tetragonal Si₂W, neutral tungsten-on-silicon antisite, (001)-oriented, in-plane biaxial strain of -1.2%, supercell size 27 atoms
functional: DFT (PBEsol)
remark: doubtful
density of states within about 0.4 eV of the Fermi energy: 0.324 states/eV per atom

InGaAlSb3 [P3m1], under +1% of biaxial strain in the (0001) plane (on the ordered crystal's own axes)
functional: DFT (r2SCAN)
calculated energy separation between the highest filled and lowest empty states: 0.000 eV

GaInS₂ [P6₃mc, #186], sheet, thickness of 2 layers
functional: r2SCAN+D4
remark: doubtful
ionization potential (IP): 6.65 eV

low cristobalite (O₂Si), (001) slab, t_film = 5.3 Å
functional: hybrid DFT (HSE06)
ionization potential (IP): 8.92 eV
lab value: O2Si (amorphous): ionisation energy = 9.4 eV

zinc-blende SZn, copper on the zinc site, site fraction 1/16
functional: DFT (PBEsol)
energy of substitution: 1.67 eV

Al₂As₃Ga [Imm2, #44], (100) slab, t_film = 6.1 Å
functional: PBE+D3(BJ)
remark: doubtful: it includes the strain energy of another functional's geometry
specific surface energy: 0.94 J/m2

Ge₃O₈Sn [C2, #5]
functional: DFT (r2SCAN)
cell volume per atom: 15.3 Å³/atom

NiZr₂ [I4/mcm, #140]
functional: DFT (PBEsol)
lattice parameter a: 6.423 angstrom
c: 5.148 angstrom
D_calc: 7.543 g/cc
average nearest-neighbor distance ⟨d_NN⟩: 2.676 angstrom
shortest nearest-neighbor distance: 2.574 angstrom
lab value: a = 6.477, c = 5.241 Å, density = 7.234 g/cm³ (single crystal, 293 K)

Ba₂HfO₆Ta [P4/mmm, #123], nitrogen on the oxygen site (next to 2 Ta), doped with 16.7% nitrogen
functional: DFT (PBE)
lattice parameter a: 4.188 angstrom
c: 8.285 angstrom
average distance from the dopant site to its 2 nearest neighbors: 2.115 angstrom
volumetric strain based on volume per atom: 1.168 %

Ga₃Os [P4₂/mnm, #136]
functional: DFT (PBEsol)
calculated minimum vertical band gap: 0.880 eV

Cu₃InO₂ [R3̄m, #166]
functional: DFT (PBEsol)
minimum optical phonon frequency ω_min at the Γ point (imaginary modes negative): 73.88 cm^-1

TiCrC2 [R-3m], neutral Ti-on-Cr antisite, 28-atom cell
functional: DFT (PBEsol)
average outward displacement of the defect's nearest neighbors: 0.041 angstrom
maximum displacement of a host atom from its unrelaxed position: 0.043 angstrom

CdMg₂S₅Zn₂ [R3m, #160]
functional: DFT (PBEsol)
cell volume per atom: 21.6 Å³/atom

Pt₅S₄Se₆ [P1, #1], neutral platinum vacancy (site 2 of 5), relative to the pure elements, supercell of 30 atoms
functional: PET-OMAD-S (machine-learned potential)
remark: doubtful: it includes the strain energy of another functional's geometry
defect formation enthalpy ΔH_f: 3.31 eV

AlGa₂InO₆ [R3, #146], neutral interstitial hydrogen atom, supercell size: 40 atoms
functional: DFT (PBEsol)
maximum displacement of a host atom from its unrelaxed position: 0.246 angstrom

CuIn2 [C2/m]
functional: DFT (PBEsol)
cell volume per atom: 19.8 Å³/atom

ClCrO, sheet
functional: DFT (PBEsol)
max. atomic spin moment m_s: 2.375 μ_B

AgCo [P6̄m2, #187]
functional: PET-OMat-S (machine-learned potential)
cell volume per atom: 14.6 Å³/atom

IK [Fm3̄m, #225], (001) slab, t_film = 17.5 Å
functional: SevenNet-0 (machine-learned potential)
specific surface energy: 0.07 J/m2
lab value: surface energy = 0.139 J/m² ((001) face, extrapolated to 0 K, cleavage or contact angle)

wurtzite InP
functional: DFT (PBEsol)
calculated energy band gap: 0.66 eV
lab value: InP (P63mc): band gap = 1.42 eV (nanostructure, 300 K, photoluminescence)

gamma-GaSe [R3m]
functional: HSE06@PBE
calculated minimum vertical band gap: 1.395 eV
lab value: band gap = 2.0 eV

MoO₆SnSr [P312, #149]
functional: DFT (PBE)
calculated energy band gap: 2.04 eV

GaAlP2 [P3m1], (11-20) surface, 5.7 Å film
functional: DFT (PBE)
remark: doubtful: it includes the strain energy of another functional's geometry
specific surface energy: 0.79 J/m2

Sn2GeSiO8 [P2/m]
functional: rigid-ion Morse (force field)
remark: doubtful: the cell and its end members may not have kept one structure
excess enthalpy over a mechanical mixture of P2/m Ge₃SiO₈ and P2/m Sn₃SiO₈: 15.06 meV/atom

AuCu3-type YSn3 [Pm-3m], (111) surface, 5.4 Å film
functional: DFT (PBEsol)
specific surface energy: 0.64 J/m2

LiRh [P6̄m2, #187]
functional: MACE-MPA-0 (machine-learned potential)
cell volume per atom: 13.4 Å³/atom

AlAs₃Ga₃Sb [Pmm2, #25]
functional: DFT (r2SCAN)
excess enthalpy over a mechanical mixture of Pmm2 Al₄As₃Sb and Pmm2 Ga₄As₃Sb: -7.483 meV/atom

Hf3W3Sb2 [R32], Ge substituting for Sb, 25% Ge
functional: DFT (PBEsol)
lattice parameter a: 7.386 angstrom
c: 9.104 angstrom
average distance from the dopant site to its 12 nearest neighbors: 2.868 angstrom
volumetric strain based on volume per atom: -1.549 %

Sc2O3 [R-3c], (0001) surface, 9.6 Å film
functional: revPBE
remark: doubtful: it includes the strain energy of another functional's geometry
specific surface energy: 1.15 J/m2

ScNbSe2Te2 [Pmn21], sheet, 1 layer
functional: optB88-vdW
ΔE_f: -0.82 eV/atom

O₃Pb₂ [Cmcm, #63], (010) slab, t_film = 16.6 Å
functional: vdW-DF2
remark: doubtful: it includes the strain energy of another functional's geometry
specific surface energy: 0.66 J/m2

BW₂ [I4/mcm, #140], neutral tungsten vacancy, supercell size: 24 atoms
functional: DFT (PBE)
density of states within about 0.4 eV of the Fermi energy: 0.496 states/eV per atom